At the PET-OMAD-S (machine-learned potential) level, Al4Sb2SnTe (I-42m) shows a cell volume per atom of 30 Å3/atom.
At the r2SCAN meta-GGA level, the Pt-Au-In compound Pt5AuIn2 (I4/mmm) shows a cell volume per atom of 16 Å3/atom.
At the BLYP level, HO2PbV (P4/mmm) (remark: not the ground state) shows a cell volume per atom of 12 Å3/atom.
According to vdW-DF, magnesium silver gallium telluride (MgAgGaTe3) (Cm) has a cell volume per atom of 35 Å3/atom.
At the HISS level, barium tin nitride (BaSnN2) (P4/nmm) shows a cell volume per atom of 17 Å3/atom.
At the rev-vdW-DF2 level, Se4Sn2TaTe2 (C2/m) shows a cell volume per atom of 28 Å3/atom.
At the DFT (PBEsol) level, potassium beryllium oxide (K2BeO2) (I4/mmm) shows a cell volume per atom of 18 Å3/atom.
According to MS-PBEl, ordered In1.5Al0.5S3 (R3) has a cell volume per atom of 21 Å3/atom.
According to PBEsol+U, Zn3S2Se (R3m) has a cell volume per atom of 20 Å3/atom.
According to MACE-MPA-0 (machine-learned potential), Li3PSe4 (lithium tetraselenophosphate) (I-42m) has a cell volume per atom of 24 Å3/atom.
At the PET-OMat-S (machine-learned potential) level, the K-Na-Bi compound K2NaBi (F-43m) shows a cell volume per atom of 37 Å3/atom.
According to MS0, YTi2N3 (I4/mmm) has a cell volume per atom of 11 Å3/atom.
According to PET-OMat-S (machine-learned potential), Al2BAs3 (P3m1) has a cell volume per atom of 20 Å3/atom.
At the HSE06+D3(BJ) level, PtS2SeSnTe (Cm) shows a cell volume per atom of 22 Å3/atom.
At the PET-OMAD-S (machine-learned potential) level, calcite-type indium borate shows a cell volume per atom of 11 Å3/atom. As measured, it has a volume of 10.36 Å³/atom (296 K, diffraction).
According to r²SCAN+SOC, vanadium gallium carbide (V2GaC) (P63/mmc) has a cell volume per atom of 12 Å3/atom.
According to HSE06 hybrid DFT, the Au-Ag-In compound AuAgIn2 (Pm) has a cell volume per atom of 21 Å3/atom.
At the DFT-LDA level, cubic NO2 (Im-3) shows a cell volume per atom of 12 Å3/atom. When it is measured, the volume is 12.94 Å³/atom (100 K, diffraction).
According to r2SCAN meta-GGA, ZnTe (P6422) (-1.6% uniaxial strain along [1-100]) has a cell volume per atom of 26 Å3/atom. Experimentally, unstrained ZnTe (F-43m) has a volume of 28.22 Å³/atom (diffraction).
At the BEEF-vdW level, copper bismuth rhenium oxide (CuBi2ReO6) (C2/m) shows a cell volume per atom of 14 Å3/atom.
According to DFT (PBEsol), vanadium rhodium antimonide (VRhSb) (F-43m) has a cell volume per atom of 18 Å3/atom.
At the HSE06 hybrid DFT level, TaNbCN (R3m) shows a cell volume per atom of 11 Å3/atom.
At the PET-OMat-S (machine-learned potential) level, Mg6Ga2N (Fm-3m) shows a cell volume per atom of 18 Å3/atom.
According to DFT-LDA, indium gallium selenide (In5GaSe6) (Cm) has a cell volume per atom of 27 Å3/atom.
At the DFT-LDA level, rubidium iridium selenide (RbIrSe2) (R-3m) shows a cell volume per atom of 23 Å3/atom.
At the HSE06 hybrid DFT level, Rb3CuI2 (Immm) shows a cell volume per atom of 51 Å3/atom.
According to r²SCANh, Ag2InGaTe4 (I-4) (at 2 GPa) has a cell volume per atom of 31 Å3/atom.
At the HSE03 level, the Ni-Au compound NiAu8 (I4/mmm) shows a cell volume per atom of 17 Å3/atom.
At the DFT (PBEsol) level, SnCdSe2 (P-4m2) shows a cell volume per atom of 32 Å3/atom.
According to rVV10, NiFBr (P21/m) has a cell volume per atom of 18 Å3/atom.
At the r²SCAN-L level, α-lithium oxide (+1.6% (110) biaxial strain) shows a cell volume per atom of 8 Å3/atom. When unstrained Li2O (Fm-3m) is measured, the volume is 8.22 Å³/atom (diffraction).
According to r2SCAN meta-GGA, potassium sodium gallium silicide (KNaGa2Si2) (P4mm) has a cell volume per atom of 23 Å3/atom.